crystal & space group & system & method & remark & result & experiment \\
\hline
RbTlO & P4/nmm, No. 129 & - & DFT (PBEsol) & - & V/N 30.8 Å³ per atom & - \\
LaB2C2 & P4/mbm & - & PET-MAD-S 1.6 (machine-learned potential) & - & V/N 11.6 Å³ per atom & volume 11.55 Å³/atom (diffraction) \\
KAuCl4 & I4/mcm & (100) surface, 10.6 Å film & DFT-LDA & - & surface energy σ 0.17 J/m2 & - \\
HfSSe & P2/m, No. 10 & 2D form, 3-layer slab & DFT (PBEsol) & - & conduction band minimum below the vacuum level 5.35 eV & - \\
Zn$_{3}$CdHg$_{2}$S$_{6}$ & P1, No. 1 & - & DFT (r2SCAN) & - & avg. distance from Cd to its 4 NNs 2.532 Å & - \\
Mg$_{2}$AsCl & R3m, No. 160 & (11$\bar{2}$0) face, slab thickness = 6.5 Å & hybrid DFT (HSE06) & - & calculated E$_{g}$ (direct) 1.317 eV & - \\
Sc & - & (111) film, about 8 Å thick & DFT-LDA & - & DOS near E$_{F}$ (about ±0.2 eV) 2.353 states/eV per atom & - \\
Li$_{2}$Sn$_{5}$ & P4/mbm, No. 127 & (100) face, slab thickness = 5.1 Å & RPBE & - & calculated bandgap 0.00 eV & - \\
CsCl-type LaHg & - & (110) face, slab thickness = 13.8 Å & DFT (PBEsol) & - & work function Φ 2.26 eV & - \\
TaNb$_{2}$C$_{3}$ & I4/mmm, No. 139 & (001) face, slab thickness = 13.5 Å & DFT (PBE) & - & work function Φ 3.55 eV & - \\
Zn$_{2}$Al$_{3}$ & Immm, No. 71 & - & PET-MAD-S 1.6 (machine-learned potential) & - & frequency of the lowest Γ-point optical mode (negative values denote imaginary frequencies) 62.73 cm^-1 & - \\
1T-TiTe2 & P-3m1 & Bi substituting for Te, under -1.6% of biaxial strain in the (0001) plane, 5.56% Bi & rev-vdW-DF2 & - & cell parameter a 3.693 Å; cell length c 6.604 Å; average distance from the dopant site to its 3 nearest neighbors 2.915 Å; volumetric strain based on volume per atom 0.193 % & - \\
Fe$_{2}$Co$_{3}$ & C2/m, No. 12 & - & DFT (PBEsol) & - & separation of the closest pair of atoms 2.449 Å & - \\
NiCr2Te4 & C2/m & (001) surface, 11.9 Å film & DFT (r2SCAN) & - & calculated bandgap 0.00 eV & - \\
InGa$_{2}$P$_{2}$As & - & slab model of the (100) surface, ≈8-Å-thick layer, indices in the ordered crystal's lattice basis & SCAN & - & VBM depth below vacuum 5.38 eV & - \\
W2MoSi6 & C2/m & (100) surface, 5.9 Å film & DFT (PBEsol) & - & DOS near E$_{F}$ (about ±0.2 eV) 0.485 states/eV per atom & - \\
Ta$_{2}$PdS$_{6}$ & C2/m, No. 12 & 2D form, layer count 1 & rev-vdW-DF2 & - & work function Φ 5.63 eV & - \\
AgAu2 & Immm & - & MACE-MPA-0 (machine-learned potential) & - & V/N 18.0 Å³ per atom & - \\
ScCu$_{2}$InO$_{4}$ & P$\bar{3}$m1, No. 164 & neutral indium monovacancy, 32-atom host supercell & revPBE & - & total magnetic moment per cell 3 μB; maximum local spin moment 0.258 μB & - \\
GeSiO$_{4}$ & P2$_{1}$, No. 4 & (100) face, slab thickness = 4.3 Å & DFT (r2SCAN) & - & average nearest-neighbor distance 1.644 Å; slab thickness between the outermost nuclei 2.324 Å; separation of the closest pair of atoms 1.596 Å & - \\
TiNbO$_{4}$ & Cmmm, No. 65 & - & DFT (PBEsol) & - & DOS near E$_{F}$ (about ±0.2 eV) 0.577 states/eV per atom & - \\
MgCd4ZnSe6 & Pm & Sb substituting for Se (site 2 of 6), 1 in 12 & DFT-LDA & - & ΔE$_{sub}$ 2.09 eV & - \\
3R-tungsten(IV) sulfide & - & 2D form, 4-layer slab & PBE0@PBE & doubtful & VBM depth below vacuum 5.47 eV & WS2 (R3m): ionisation energy 5.74 eV (film, 1 layer) \\
Mg3Sb2 & P-3m1 & In substituting for Mg (7-fold site), 1 in 27 & PBEsol+D3(BJ)-ATM & doubtful & ΔE$_{sub}$ 0.97 eV & - \\
hcp hafnium metal & - & neutral boron interstitial defect, 36-atom host supercell & DFT (PBE) & - & maximum host-atom displacement 0.086 Å & - \\
GeSi$_{2}$N$_{4}$ & Pm, No. 6 & neutral germanium monovacancy (site 2 of 2), 28-atom host supercell & DFT (PBE) & doubtful & maximum local spin moment 0.683 μB & - \\
ZrNb & P2$_{1}$/m, No. 11 & (001) face, slab thickness = 17.0 Å & DFT (PBEsol) & - & surface energy σ 1.81 J/m2 & - \\
Nb$_{2}$CS$_{2}$ & R$\bar{3}$m, No. 166 & - & DFT (PBEsol) & - & DOS near E$_{F}$ (about ±0.2 eV) 0.287 states/eV per atom & - \\
sodium metaniobate & R3c, No. 161 & - & SevenNet-l3i5+D3(BJ) (machine-learned potential) & - & bulk modulus 109 GPa & NaNbO3 (Pbcm): bulk modulus 157.5 GPa (298 K) \\
bismuth oxyselenide & I4/mmm, No. 139 & - & DFT (PBEsol) & - & ΔH$_{f}$ -1.05 eV atom⁻¹ & formation enthalpy -437.7 kJ/mol (298 K, temperature dependence of measured decomposition pressure) \\
Ga$_{2}$NAs & P3m1, No. 156 & (11$\bar{2}$0) face, slab thickness = 5.4 Å & PW91 & - & VBM depth below vacuum 5.01 eV & - \\
Ni$_{2}$AuIn$_{2}$ & P3m1, No. 156 & (11$\bar{2}$0) face, slab thickness = 6.4 Å & DFT (PBEsol) & - & work function Φ 4.58 eV & - \\